Calculated properties

AM05 predicts that Cr3TiN2 (Imm2, No. 44) has a formation enthalpy of -0.80 eV/atom. Stillinger-Weber (force field) gives ordered ZnS0.8Te0.2 (I-4m2, No. 119) (biaxial ε∥ = +1.5%, (001) plane) an E_strained − E_unstrained of 3.960 meV atom⁻¹ and an average of the two in-plane principal stresses (tension taken as positive) of 1.944 GPa. PBEsol predicts that aluminium (Al) (biaxial ε∥ = -3.6%, (110) plane) has a V/N of 15.8 Å³ per atom. When unstrained Al (Fm-3m) is measured, the volume is 16.60 Å³/atom (diffraction). PBE gives Bi2VMn (P-3m1, No. 164) a DOS near EF (about ±0.2 eV) of 0.926 states/eV per atom, a Fermi velocity averaged over the Fermi surface of 2.748 10⁵ m/s, a spin polarization near EF of 44.17 % and a maximum local spin moment of 3.389 Bohr magnetons. PBE0 predicts that TiSnPb2O6 (P4mm, No. 99) (uniaxially strained by +2.4% along [110]) has a calculated electronic band gap of 3.96 eV. PBEsol gives HfTiO4 (Pnc2) (remark: doubtful) a CBM effective mass of 2.37 m_0. PBE0@PBE gives BiSrO2Cl (Cmcm, No. 63) a calculated smallest direct gap of 5.519 eV. In experiments on it, the band gap is 3.5 eV (powder). LDA predicts that ordered ZnGe0.5Si0.5N2 (Pc, No. 7) (remark: doubtful: it includes the strain energy of another functional's geometry) has a formation enthalpy of -0.84 eV/atom.